compound	space group	case	functional	remark	result	experiment
SrPbMo2O8	I-4	[001] axis strained by +1.6%, remaining dimensions unchanged	r²SCAN	-	computed electronic band gap 3.41 eV	-
Fe2TlTe3	Cmcm	spins 90° spiral	GGA-PBEsol	-	electronic DOS in a window of about ±0.4 eV centered on the Fermi energy 0.694 states/eV per atom; largest atomic spin magnetic moment 1.967 Bohr magnetons; energy difference E − E(ferromagnetic start) -17.41 meV per Fe atom	-
Pt4P2O9	Pnma	-	r²SCAN	-	CBM effective mass 0.82 m₀	-
Mg2Ga2S2Se3	P-3m1	-	SevenNet-l3i5+D3(BJ) (machine-learned potential)	-	volume per atom 21.8 Å³ per atom	-
ZrW2Se8	P-3m1	-	DFT-LDA	doubtful	CBM effective mass 0.60 m₀	-
KCNS	Pbcm	-	r²SCAN	-	volume per atom 20.9 Å³ per atom	volume = 20.93 Å³/atom (diffraction)
CoNiAgAl3	P4mm	-	DFT-LDA	doubtful: it includes the strain energy of another functional's geometry	E_rel (reference: I4/mmm ordering, 100% unlike pairs) -9.265 meV per atom	-
MnNi2Mg3	P4/mmm	-	GGA-PBEsol	not the ground state	volume per atom 14.5 Å³ per atom	-
Ti4RhCu	Cmmm	-	DFT-LDA	doubtful: it includes the strain energy of another functional's geometry	formation enthalpy -0.36 eV atom⁻¹	-
Mg4S2SeTe	P3m1	(0001) biaxial strain, ε = -1%	GGA-PBEsol	-	wavenumber of the lowest-lying optical phonon at the Brillouin zone centre (negative if imaginary) 33.27 cm⁻¹	-
HfZr2S3Se3	R3	-	HSE06+D3(BJ)	-	onset energy of strong light absorption (abs. coeff. 10/μm) 2.270 eV; reflectance (589 nm) 35.62 %; index of refraction at 589 nm 3.952; optical constant k at λ = 589 nm 0.176; index of refraction at 193 nm 2.537; optical constant k at λ = 193 nm 1.905	-
SnMg2F6	P-62m	-1% [0001] uniaxial strain	PET-OMat-S (machine-learned potential)	-	total energy per atom referenced to zero strain 0.359 meV per atom; applied uniaxial stress (σ > 0 for tension) -0.808 GPa	-
NaICl2	P6_3/mmc	-	PBEsol+SOC	-	computed minimum direct band gap 1.114 eV	-
PtNi6Ge	P-6m2	ferromagnetic order	LDA (VWN)	-	electronic DOS in a window of about ±0.2 eV centered on the Fermi energy 1.670 states/eV per atom; spin polarization around the Fermi energy -21.87 %; largest atomic spin magnetic moment 0.178 Bohr magnetons	-
LuAu2	P6/mmm	+3.6% [0001] uniaxial strain	GGA-PBEsol	-	electronic DOS in a window of about ±0.2 eV centered on the Fermi energy 0.591 states/eV per atom; Fermi-surface average of vF 5.991 10⁵ m/s; applied uniaxial stress (σ > 0 for tension) 3.678 GPa	-
C16H14IN3S2	P1	3 GPa	TASK	-	computed electronic band gap 2.99 eV	-